crystal	space group	case	functional	result	lab value
orthorhombic antimony(III) oxide fluoride	Pna21	-	HSE06+D3(BJ)	theoretical smallest direct gap 4.942 eV	-
trigonal InGaAlN3	P3m1	uniaxial [0001] strain of +2%	HSE06 hybrid DFT	theoretical smallest direct gap 1.772 eV	-
hexagonal rubidium auride	P-6m2	-	HSE06 hybrid DFT	theoretical smallest direct gap 2.663 eV	-
rhombohedral BeZn3Se3Te	R3m	-	GGA-PBEsol	theoretical smallest direct gap 0.804 eV	-
trigonal CaAl2C2	P-3m1	under biaxial strain of -1.2% in the (0001) plane	mBEEF	theoretical smallest direct gap 2.329 eV	-
tetragonal YZnAsO	P4/nmm	-	M06-HF	theoretical smallest direct gap 6.222 eV	band gap = 1.9 eV (optical)
cubic KBaSb	F-43m	-	HSE06 hybrid DFT	theoretical smallest direct gap 1.961 eV; shear modulus (Hill average) 10.34 GPa; Young's modulus (Hill average) 26.54 GPa; elastic constant C11 37.27 GPa; elastic constant C12 11.91 GPa; elastic constant C44 9.02 GPa	-
monoclinic Cs5H3F2	C2/m	under biaxial strain of +1.2% in the (001) plane	r2SCAN meta-GGA	theoretical smallest direct gap 3.265 eV	-